PBEsol run on Mn2As in P4/nmm finished: lattice parameter a = 3.555 Å, c-axis lattice parameter = 6.250 Å, mass density = 7.769 g/cm³, mean nearest-neighbour (NN) spacing = 2.407 Å, minimum distance between any two atoms = 2.399 Å [experiment: a = 3.769, c = 6.278 Å (Cu2Sb type)]
PBE run on hcp Ru in P63/mmc finished: lattice parameter a = 2.719 Å, c-axis lattice parameter = 4.283 Å, mass density = 12.24 g/cm³, mean nearest-neighbour (NN) spacing = 2.656 Å, minimum distance between any two atoms = 2.656 Å [experiment: a = 2.706, c = 4.282 Å (close-packed hexagonal), density 12.2 g/cm³ (hexagonal close packed)]
PBEsol run on elemental antimony, slab cut parallel to the (0001) plane, approximately 11 Å thick finished: lattice parameter a = 4.327 Å, mean nearest-neighbour (NN) spacing = 2.916 Å, thickness t measured between outermost atomic centres = 8.881 Å
rev-vdW-DF2 run on FeSe in P4/nmm, Sb substituting for Se, 6.25% Sb (remark: doubtful) finished: lattice parameter a = 3.635 Å, c-axis lattice parameter = 5.563 Å, average nearest-neighbor distance at the 4-coordinate dopant site = 2.508 Å, ΔV/V (per-atom volumes) = 1.230 %
PBE+D3(BJ) run on W2Se3Te in No. 164, point defect I_Se (site 1 of 3), on 1 of 18 sublattice sites finished: lattice parameter a = 3.339 Å, c-axis lattice parameter = 26.24 Å, average nearest-neighbor distance at the 3-coordinate dopant site = 2.807 Å, ΔV/V (per-atom volumes) = 1.032 %
r2SCAN run on GeSi3 in No. 11, point defect P_Ge (next to 3 Ge and 1 Si), with 12.5% phosphorus finished: lattice parameter a = 6.729 Å, lattice constant b = 3.854 Å, c-axis lattice parameter = 12.69 Å, average nearest-neighbor distance at the 4-coordinate dopant site = 2.383 Å, ΔV/V (per-atom volumes) = -0.647 %
PBE+D3(BJ) run on Al2NP in R3m, Si substituting for P, 1 in 7 finished: lattice parameter a = 3.434 Å, c-axis lattice parameter = 17.74 Å, average nearest-neighbor distance at the 4-coordinate dopant site = 2.384 Å, ΔV/V (per-atom volumes) = -2.292 %
PBE run on C15 NaAu2, point defect Zn_Au, on 1 of 16 sublattice sites finished: lattice parameter a = 7.904 Å, average nearest-neighbor distance at the 6-coordinate dopant site = 2.686 Å, ΔV/V (per-atom volumes) = -1.235 %
PBEsol run on cuprostibite (dicopper antimonide) finished: lattice parameter a = 3.957 Å, c-axis lattice parameter = 6.053 Å [experiment: a = 4.001, c = 6.103 Å (295 K, powder XRD)]
PBE run on Nb4AsP3 in No. 25 finished: lattice parameter a = 3.364 Å, lattice constant b = 3.383 Å, c-axis lattice parameter = 11.52 Å
LDA run on Zr2Ni in No. 140, with +1.2% equibiaxial strain applied parallel to (001) finished: lattice parameter a = 6.444 Å, c-axis lattice parameter = 5.025 Å [experiment: unstrained Zr2Ni (I4/mcm): a = 6.487, c = 5.266 Å (diffraction)]
r2SCAN run on SnSi2CGe2 in No. 1, point defect P_C (3-fold site), on 1 of 6 sublattice sites finished: lattice parameter a = 3.851 Å, lattice constant b = 7.638 Å, c-axis lattice parameter = 8.497 Å, average nearest-neighbor distance at the 3-coordinate dopant site = 2.448 Å, ΔV/V (per-atom volumes) = 2.817 %